Computed values

compound, symmetry, case, theory, calculated E_gap [eV], observed
TaRuCo, P6_3/mmc, at 9 GPa, HSE06, 0.00, -
rock-salt MgSe, -, -3% uniaxial strain along [111], HSE06, 2.42, "unstrained MgSe (zincblende, F-43m): band gap = 4.0 eV"
Mg5CdO6, Amm2, -, r2SCAN50, 6.17, -
MgAl2SnO6, P-3m1, on the lattice of MgGa2SnO6, DD-RSH-CAM+SOC, 2.94, -
delafossite AgGaO2, R-3m, -1% biaxial strain in the (0001) plane, TASK, 1.64, "unstrained AgGaO2 (3-layer polytype, R-3m): band gap = 2.5 eV (powder, diffuse reflectance)"
NaBiHf2O6, R3, +1% uniaxial strain along [11-20], r2SCANh, 4.39, -
CdAlCl4, P-1, -, DSH+SOC, 5.24, -
Rb6Au4BrCl, I4/mmm, -, vdW-DF-C09, 0.76, -
Mg2ZnPb3Se3Te3, Cm, on the lattice of Mg2ZnCd3Se3Te3, HSE06, 1.13, -
CdSnTe2, R-3m, -, HSE06, 0.00, -
Cs4TlBr5, I4, +1% biaxial strain in the (001) plane, DD-r2SCANH+SOC, 6.10, -
Ba2SrO3, P-3m1, -, r2SCAN, 2.77, -